Crystal & Space group & Theory & Remark & Formation energy [eV per atom] & observed \\
\hline
Al4CO4 & Cmc21 & SevenNet-0+D3(BJ) (machine-learned potential) & - & -2.35 & formation enthalpy = -2303 kJ/mol (powder, 298.15 K, vapour pressure measurements) \\
GaB3Sb3As & Pmm2 & HSE & - & 0.19 & - \\
CuAgB2O4 & C2 & r²SCAN+rVV10 & - & -1.61 & - \\
Cs3RbN6Cl2 & #75 & r²SCAN & - & -0.87 & - \\
Sc4N2O3 & #12 & SevenNet-l3i5 (machine-learned potential) & - & -2.65 & - \\
InBPAs & #25 & PET-OMat-S (machine-learned potential) & - & 0.13 & - \\
CsVOCl4 & #5 & mBEEF & - & -1.84 & - \\
Bi8PdRh3 & C2/m & GGA-PBEsol & - & -0.19 & - \\
Pd2CuAgSn8 & I4/mmm & WC & doubtful: it includes the strain energy of another functional's geometry & -0.21 & - \\
Sc3Ti3W2Zn4 & I4/mmm & HSE & - & -0.09 & - \\
NbRuIrCo & Pmmm & HSE & - & -0.25 & - \\
SnTi2Te6 & #162 & HSE06+D3(BJ) & - & -0.54 & - \\
Lu3HfPd4 & Cm & HSE & - & -0.98 & - \\
Ca3Se2Te & P-3m1 & PET-OMat-S+D3(BJ) (machine-learned potential) & - & -1.95 & - \\
Pb3Zn2SeSTe3 & #8 & rev-vdW-DF2 & - & -0.41 & - \\
Mg2Sc2Pt3 & #166 & GGA-PBEsol & - & -0.97 & - \\
CaMgAsCl & #166 & r²SCAN+D4 & - & -1.74 & - \\
Ba2Eu2InGa3Al4 & #107 & PET-OMat-S (machine-learned potential) & - & -0.40 & - \\
Rb2K3NaO2Te & #25 & SevenNet-0 (machine-learned potential) & - & -1.07 & - \\
PtNiAl2 & #123 & r²SCAN & - & -0.83 & - \\
NaLa2TaS6 & #146 & MACE-MPA-0+D3(BJ) (machine-learned potential) & - & -1.68 & - \\
Pd2MgCu3 & P4/mmm & r²SCAN & - & -0.15 & - \\
TaWB & #63 & TM & - & -0.60 & - \\
In2ZnZrN4 & Pm & r²SCAN & - & -0.53 & - \\